crystal  space group  case  theory  remark  V/N [A^3/atom]  experimental value
trigonal SnMgSe2  P-3m1  -  PBEsol  -  23.9  -
Mn2CoGe  F-43m  -1% biaxial strain in the (001) plane  HSE06  doubtful: the run may have ended in a false, metastable or unconverged electronic or spin state  13.4  -
cubic GaBeB  F-43m  -  HISS  -  10.1  -
rutile WO2  P42/mnm  +1% biaxial strain in the (100) plane  WC  -  11.1  unstrained WO2 (P21/c): volume 11.09 Å³/atom (diffraction)
tetragonal PdPtRhTa  I-4m2  -  LDA  -  14.6  -
cubic ordered CoSn1.5Si0.5  Pn-3m  -  PBEsol  -  17.5  -
LiAgGa2Te4  I-4  -  HSE06  -  30.4  -
TiHfO4  I41/a  -  LDA  -  10.2  -
monoclinic BaO4  C2/c  -  r²SCAN  -  14.0  -
orthorhombic In5Sb3Te3  Pmm2  -  PET-OMat-S (machine-learned potential)  -  38.1  -
tetragonal RaAg2SiS4  I-42m  -  r²SCAN  -  23.8  -
Sc2GaN3  I4/mmm  -  r²SCAN  -  10.9  -
hexagonal Ga3ZnPt2Mg3  P-62m  -  PET-MAD-S 1.6 (machine-learned potential)  -  16.2  -
CV2  P-3m1  +2.4% uniaxial strain along [11-20]  LDA  -  10.3  unstrained CV2 (Pbcn): volume 10.99 Å³/atom (diffraction)
orthorhombic ordered InAs0.8P0.2  Imm2  -  GFN1-xTB (tight binding)  -  27.8  -
MgCdS2  R3m  -  r²SCAN  -  24.0  -